Computed values

r2SCAN+D3(BJ) predicts that Sb$_2$S$_2$Se (space group R3m) has a volume per atom of 25.0 A^3/atom. vdW-DF2 gives Sb3GaN2As2 (space group Amm2) a volume per atom of 23.2 A^3/atom. HSE12s predicts that Zr$_2$ZnN (space group C2/m) has a volume per atom of 16.2 A^3/atom. DFT-r2SCAN gives Pb$_2$CdSnTe$_4$ (space group R3m) (uniaxially strained by +1% along [0001]) a volume per atom of 32.6 A^3/atom. DFT-PBEsol gives BaNbSbO$_6$ (space group Cm) a volume per atom of 15.8 A^3/atom. DFT-HSE06 predicts that Co2AlSi (space group Fm-3m) has a volume per atom of 10.8 A^3/atom. CHGNet 0.3.0 (machine-learned potential) predicts that In2AlN3 (space group P-3m1) has a volume per atom of 11.5 A^3/atom. DFT-PBEsol gives C4Nb5Mo3 (space group Cm) a volume per atom of 13.2 A^3/atom. DFT (LDA) predicts that ordered NiSn$_{1.25}$Ge$_{0.75}$ (space group P$\bar{4}$3m) (uniaxially strained by +1.6% along [001]) has a volume per atom of 17.7 A^3/atom. PET-MAD-S 1.6 (machine-learned potential) gives ordered MgHf$_{0.5}$Zr$_{0.5}$Au$_2$ (space group P4/mmm) a volume per atom of 18.6 A^3/atom. DFT-HSE06 predicts that BaPbPtO$_3$ (space group C2/m) (remark: doubtful: this method may have relaxed the cell to another structure than the given one) has a volume per atom of 17.2 A^3/atom. optPBE-vdW gives ZrIr$_2$SSe$_5$ (space group Cm) (at p = 3 GPa) a volume per atom of 20.9 A^3/atom. r2SCAN+SOC predicts that CsKH2S2 (space group Pm) (-1% biaxial strain in the (100) plane) has a volume per atom of 27.5 A^3/atom. B3LYP+SOC predicts that ordered Cs$_{0.5}$Rb$_{0.5}$BrF (space group I4mm) (at p = 3 GPa) has a volume per atom of 27.3 A^3/atom. MS-B86bl predicts that K2O (space group Pnma) has a volume per atom of 22.3 A^3/atom. Measurements on K2O (Fm-3m) find a volume of 22.22 Å³/atom (diffraction). DFT-r2SCAN predicts that B$_4$N$_2$PAs (space group R3m) (uniaxially strained by -1.5% along [0001]) has a volume per atom of 9.1 A^3/atom. DFT-PBEsol gives SnGe6Si (space group R3m) a volume per atom of 23.9 A^3/atom. PET-MAD-S 1.6 (machine-learned potential) predicts that MgZn$_3$Hg$_2$S$_5$Se (space group Cm) has a volume per atom of 22.6 A^3/atom. DFT-r2SCAN predicts that AuGaTe$_2$ (space group I$\bar{4}$2d) has a volume per atom of 30.1 A^3/atom. DFT-PBEsol gives antiperovskite Lu$_3$AlC a volume per atom of 20.5 A^3/atom. DFT-PBEsol predicts that RbBa$_2$TaO$_5$ (space group Immm) ((010) in-plane biaxial strain of -0.8%) has a volume per atom of 17.3 A^3/atom. DFT-r2SCAN predicts that Ba$_2$SrTe$_3$ (space group P$\bar{3}$m1) has a volume per atom of 41.9 A^3/atom. DFT-r2SCAN predicts that VSiC2 (space group R3m) has a volume per atom of 10.9 A^3/atom. DFT-PBEsol gives PdAg$_3$ (space group P6$_3$/mmc) a volume per atom of 16.1 A^3/atom. DFT-r2SCAN gives hexagonal Fe$_3$Sn a volume per atom of 14.2 A^3/atom. When Fe3Sn (P63/mmc) is measured, the volume is 13.98 Å³/atom (diffraction). DFT-PBEsol gives ordered Cd$_{0.8}$Zn$_{0.2}$S$_{0.8}$Te$_{0.2}$ (space group I$\bar{4}$m2) a volume per atom of 25.2 A^3/atom. r2SCAN+D3(BJ)-ATM predicts that Ca3Ga2O6 (space group I4/mmm) (at 3 GPa) has a volume per atom of 11.9 A^3/atom. rVV10 gives Ge2SSe3 (space group P-1) a volume per atom of 23.1 A^3/atom. GFN1-xTB (tight binding) gives CGe$_7$ (space group P3m1) a volume per atom of 21.5 A^3/atom. PET-OMat-S (machine-learned potential) gives CaSn$_2$ (space group P$\bar{3}$m1) a volume per atom of 30.9 A^3/atom. DFT-HSE06 predicts that NbS (space group P$\bar{6}$m2) has a volume per atom of 15.3 A^3/atom. Experiment gives it a volume of 15.55 Å³/atom (diffraction). DFT-PBEsol gives LaTaO$_4$ (space group C2/m) a volume per atom of 16.5 A^3/atom. In experiments on LaTaO4 (Cmc21), the volume is 13.61 Å³/atom (diffraction).